Computed values

## 2H-TaSe$_{2}$ in P6$_{3}$/mmc, +2.25% shear, axes [1$\bar{1}$00] and [0001]
HSE06+D3(BJ) results
remark: without LO-TO splitting
highest Γ-point phonon frequency: 285 cm-1

## PtSiS in Pca2$_{1}$, pressurized to 15 GPa
r²SCAN-L results
calculated minimum direct band gap: 2.076 eV

## WRu$_{2}$Co in P4/mmm
r2SCAN results
density: 13.99 g cm⁻³
average nearest-neighbor distance ⟨d$_{NN}$⟩: 2.648 Å
a: 3.765 Å
c-axis lattice parameter: 3.726 Å
⟨d$_{NN}$⟩ (W site, 12-fold coordination): 2.653 Å

## Cs$_{2}$MgH$_{4}$ in I4/mmm, ε_[100] = -1.6%, uniaxial
LDA results
cell volume per atom: 17 A^3/atom
observed: unstrained Cs2MgH4 (Pnma): volume 23.59 Å³/atom (diffraction)

## BaPdAgGa in R3m
PBEsol results
ΔH$_{f}$: -0.5 eV atom⁻¹

## SrBeSbH in P3m1, ε_[0001] = +1.5%, uniaxial
PBEsol results
energy difference ΔE with respect to the unstrained lattice: 0.870 meV per atom
σ$_{uniaxial}$ (tensile > 0): 1.042 GPa

## MgHg$_{2}$Te$_{3}$ in I$\bar{4}$m2
PET-MAD-S 1.6 (machine-learned potential) results
cell volume per atom: 35 A^3/atom

## Pd2Pt2Ge in Pm
PBEsol results
calculated band gap: 0.0 eV

## Rb2H2SSe in Pm
rSCAN results
m$_{e}$*: 0.38 mₑ

## HfRh2Ni in P4/mmm
r2SCAN results
frequency of the lowest Γ-point optical mode (negative values denote imaginary frequencies): 134.4 cm-1

## TiNbRu in I4mm
PET-MAD-S 1.6 (machine-learned potential) results
ΔH$_{f}$: -0.4 eV atom⁻¹

## TiCu$_{4}$Al$_{3}$ in I4/mmm
LDA results
DOS within ~0.2 eV of E$_{F}$: 0.559 states/eV per atom

## Cu$_{2}$CrO$_{2}$ in P$\bar{3}$m1
r²SCAN+rVV10 results
remark: not the ground state
ΔH$_{f}$: -1.3 eV atom⁻¹

## InAl$_{4}$SbAs$_{4}$ in R3m
PET-OMAD-S (machine-learned potential) results
frequency of the lowest Γ-point optical mode (negative values denote imaginary frequencies): 35.78 cm-1

## CdHg$_{3}$Zn$_{4}$S$_{8}$ in P3m1
HSE06 results
calculated minimum direct band gap: 1.274 eV

## BaSeSO$_{6}$ in R3, +1.6% isotropic strain within the (0001) plane
PET-OMAD-S+D3(BJ) (machine-learned potential) results
frequency of the lowest Γ-point optical mode (negative values denote imaginary frequencies): 43.36 cm-1

## Ag$_{2}$GeO$_{3}$ in Cc
LDA results
calculated band gap: 0.5 eV
observed: Ag2GeO3 (phase not stated): band gap 1.8 eV

## NiTe in Cmcm
PBEsol+DMFT results
largest long-lived d-shell local moment in the paramagnetic state: 0.089 Bohr magnetons
max. instantaneous d moment: 0.990 Bohr magnetons
ratio of the quasiparticle effective mass to the band mass: 1.393

## Cr$_{7}$Ir in I4/mmm
r²SCAN+rVV10 results
remark: doubtful
cell volume per atom: 13 A^3/atom

## B2 AlIr in Pm-3m
PBEsol results
bulk modulus: 248 GPa

## CaInAlGe$_{2}$ in P3m1
PBEsol results
bulk modulus: 55 GPa

## ScInS2 in P63/mmc, -4.5% biaxial strain in the (0001) plane
HSE06 results
remark: without LO-TO splitting
highest Γ-point phonon frequency: 414 cm-1

## Be2Mg2STe3 in Pmm2
HISS results
calculated minimum direct band gap: 2.655 eV
m$_{h}$* (harmonic average over directions): 0.430 mₑ
G$_{Hill}$: 24.03 GPa
polycrystalline Young's modulus (Hill): 62.88 GPa
Hill-averaged Poisson ratio: 0.308
v$_{L}$ (polycrystal): 4.648 km/s

## Mg$_{3}$PI$_{3}$ in Pm
PET-MAD-S 1.6+D3(BJ) (machine-learned potential) results
G$_{Hill}$: 10.18 GPa
polycrystalline Young's modulus (Hill): 26.50 GPa
Hill-averaged Poisson ratio: 0.302
v$_{L}$ (polycrystal): 3.227 km/s
polycrystalline transverse sound velocity: 1.719 km/s
Debye temperature from elastic wave velocities: 177.6 K